Simulation summary

lithium cobalt titanium oxide Li2CoTiO4 in C2/m; DFT-PBE; maximum atom-resolved spin moment 2.468 μB
rock-salt lead(II) selenide in Fm-3m, under biaxial strain of +1% in the (111) plane, other dimensions fixed; MACE-MPA-0 (machine-learned potential); strain-induced change in total energy 1.788 meV/atom; mean biaxial stress (tension positive) 0.930 GPa
Si3Sn in P-4m2; MACE-MPA-0 (machine-learned potential); mean atomic volume 24.0 Å³/atom
Co-Cu-Al compound CoCu2Al in P4/mmm, with the lattice vectors of RuCu2Al; DFT (LDA); electronic density of states near the Fermi level (within about 0.2 eV) 0.969 states/eV per atom; mean Fermi velocity ⟨vF⟩ 2.500 10⁵ m/s; spin polarization near EF -57.91 %; maximum atom-resolved spin moment 1.284 μB
MgSnN2 in R3m, +3% biaxial strain in the (11-20) plane, other dimensions held; DFT (LDA); strain-induced change in total energy 20.89 meV/atom; mean biaxial stress (tension positive) 7.469 GPa
AgGeF6 in P-1; DFT-PBEsol; density ρ 4.595 g/cm³; mean nearest-neighbour (NN) spacing 1.851 Å; lattice parameter a 4.963 Å; lattice parameter b 5.172 Å; lattice parameter c 5.401 Å; average nearest-neighbor distance at the 6-coordinate Ge site 1.822 Å
PbTiO3 (lead titanium oxide) in Pm-3m, under 8 GPa; DFT-PBEsol; lowest Γ-point phonon frequency excluding acoustic modes (imaginary reported as negative) -110.2 cm^-1
Co6Zn5Al2 in P63/mmc; DFT-PBE; mean atomic volume 13.0 Å³/atom
Ni-Au compound Ni3Au4 in Cm, (010)-layered antiferromagnetic order; DFT (LDA) (remark: doubtful: a label or description may not fit the structure that was computed); electronic density of states near the Fermi level (within about 0.4 eV) 1.257 states/eV per atom; maximum atom-resolved spin moment 0.376 μB
Co2PdFe in P21/m; MACE-MPA-0 (machine-learned potential); mean atomic volume 12.5 Å³/atom
bismuth selenide Bi4Se3 in R-3m; DFT-PBE; mean atomic volume 32.0 Å³/atom [lab value: volume 30.08 Å³/atom (diffraction)]
titanium vanadium chromium carbide TiVCr2C2 in P4mm; SevenNet-0 (machine-learned potential) (remark: without LO-TO splitting); top zone-centre optical mode 836 cm^-1